Calculated properties

We ran DFT (r2SCAN) on sodium copper cobalt sulfide (NaCuCoS₂) (space group P3m1) and found that its total magnetic moment per atom is 0.0 Bohr magnetons per atom.
When cerium tin fluoride (CeSnF₇) (space group P2₁) is calculated with r2SCAN+U (remark: the magnetic order is undecided), the largest atomic magnetic moment is 0.94 Bohr magnetons, the magnetisation μ0M is 0.08 T and the energy of the lowest non-ferromagnetic order relative to the ferromagnetic state is -1 meV per magnetic atom.
When intermetallic PaMoBe₄ (space group P6̄m2) is calculated with rev-vdW-DF2, the density is 8.03 g cm⁻³, the formation energy ΔEcp relative to the most competing phases is 307 meV/atom and the D(EF) is 0.68 per eV per atom.
When barium hafnium oxide (Ba₂Hf₃O₈) (space group C2/m) is calculated with r2SCANh, the total magnetic moment per atom is 0.0 Bohr magnetons per atom.
When HgPdO3 (space group Cmmm) is calculated with DFT (r2SCAN), the mean atomic volume is 13 Å^3/atom.
When scandium chromium fluoride (ScCrF₅) (space group P1̄) is calculated with constrained RPA (on PBEsol's bands without spin), the partially screened Coulomb interaction U of the frontier d bands (cRPA) is 5.8 eV, the JH (cRPA, frontier d bands) is 0.48 eV, the U/W (cRPA, frontier d bands) is 9.52 and the energy needed to transfer an electron from one ion to another, normalized by its orbitals' broadening from hopping is 20.90.
When rubidium chloride (Rb₃Cl₂) (space group R3̄m) is calculated with optB86b-vdW, the mean atomic volume is 44 Å^3/atom.
When yttrium iridium silicide (Y₂Ir₃Si₅) (space group Ibam) is calculated with DFT (PBE), the mean atomic volume is 17 Å^3/atom.
When ordered VBr₀.₅Cl₁.₅ (space group R3̄m) is calculated with DFT (r2SCAN), the largest atomic magnetic moment is 2.46 Bohr magnetons, the magnetisation μ0M is 0.00 T and the energy of the lowest non-ferromagnetic order relative to the ferromagnetic state is -33 meV per magnetic atom.
When Gd2NiSi3 (space group C2221) is calculated with DFT (r2SCAN), the largest atomic magnetic moment is 7.10 Bohr magnetons, the magnetisation μ0M is 0.01 T, the absolute DOS spin polarization at EF is 10 % and the energy of the lowest non-ferromagnetic order relative to the ferromagnetic state is -3 meV per magnetic atom.
When barium nickel vanadium oxide (BaNi₂V₂O₈) (space group R3̄) is calculated with r2SCAN+rVV10, the shear elastic modulus is 49 GPa and the Young's modulus E is 123 GPa.
We ran r2SCAN+U on CdCoF6 (space group R-3) and found that its formation enthalpy is -2.0 eV per atom.
We ran DFT (r2SCAN) on La2Cu2O5 (space group Pbam) and found that its current spin polarization along the optimal direction is 0.0 %, its max. AM spin splitting is 0.00 eV, its average altermagnetic (AM) splitting of opposite-spin bands is 0.000 eV and its E(lowest non-altermagnetic order) − E(lowest altermagnetic order) is -93.4 meV per magnetic atom.
When KCO2F (space group Pnma) is calculated with PBE0, the mean atomic volume is 17 Å^3/atom.
We ran DFT (r2SCAN) on intermetallic YAu₉ (space group C2/m) and found that its formation enthalpy is -0.3 eV per atom.
When lithium iron fluoride (Li₂FeF₅) (space group C2/c) is calculated with r2SCAN+U, the largest atomic magnetic moment is 4.06 Bohr magnetons, the magnetisation μ0M is 0.00 T and the energy of the lowest non-ferromagnetic order relative to the ferromagnetic state is -18 meV per magnetic atom.
When sodium technetium fluoride (Na₂TcF₆) (space group P3̄m1) is calculated with DFT (r2SCAN), the mean atomic volume is 13 Å^3/atom.
When B₂S₂O₉ (space group C2) is calculated with r2SCAN+rVV10, the total magnetic moment per atom is 0.0 Bohr magnetons per atom.
When pyrite-type MgTe2 (space group Pa-3) (gap: HSE06, wavelength: 500, thickness: 500) is calculated with DFT (r2SCAN), the computed Kane parameter Ep for the transition across the lowest direct bandgap is 0.00 eV.
When CaK₂P₄O₁₂ (space group I4̄) is calculated with DFT (r2SCAN), the formation enthalpy is -2.6 eV per atom.
We ran hybrid DFT (HSE06) on ruthenium phosphide (RuP) (space group Pnma) and found that its computed electronic band gap is 0.0 eV.
When LiBeCO₃F (space group P31c) is calculated with hybrid DFT (HSE06), the computed electronic band gap is 8.1 eV.
We ran DFT (PBE) on BaI2 (space group P-62m) and found that its computed smallest direct gap is 3.08 eV.
We ran DD-r2SCANH with spin-orbit coupling on tetragonal TlS (space group I4/mcm) and found that its computed electronic band gap is 1.2 eV. Experiment gives TlS (I4/mcm) a band gap of 0.96 eV (single crystal, thermal gap from intrinsic conductivity normal to the cleavage plane).
We ran hybrid DFT (HSE06) on lutetium magnesium oxide (Lu₂MgO₄) (space group Fd3̄m) and found that its computed smallest direct gap is 5.44 eV.
When Ba₂OTe (space group C2/c) is calculated with hybrid DFT (HSE06), the formation enthalpy is -2.3 eV per atom.
When nickel manganese sulfide (NiMnS₂) (space group P3m1) is calculated with DFT (r2SCAN), the largest atomic magnetic moment is 4.15 Bohr magnetons and the magnetisation μ0M is 0.55 T.
We ran DFT (r2SCAN) on hafnium titanium rhodium antimonide (HfTiRh₂Sb₂) (space group I4̄2d) and found that its density is 9.47 g cm⁻³, its formation energy ΔEcp relative to the most competing phases is 8 meV/atom and its E_coh per atom is 5.49 eV per atom.
We ran DFT (r2SCAN) on intermetallic MgTi₂Tl (space group P4/mmm) and found that its computed electronic band gap is 0.0 eV.
We ran r2SCAN+rVV10 on PtPd₂Cu₃Tl₂O₈ (space group Pmm2) and found that its largest atomic magnetic moment is 0.45 Bohr magnetons, its magnetisation μ0M is 0.00 T, its absolute DOS spin polarization at EF is 0.0 % and its energy of the lowest non-ferromagnetic order relative to the ferromagnetic state is -10 meV per magnetic atom.
When K2Al2As2O7 (space group P-3m1) is calculated with DFT (r2SCAN), the mean atomic volume is 16 Å^3/atom.
When SnNH (space group P2₁3) is calculated with hybrid DFT (HSE06), the computed smallest direct gap is 2.29 eV.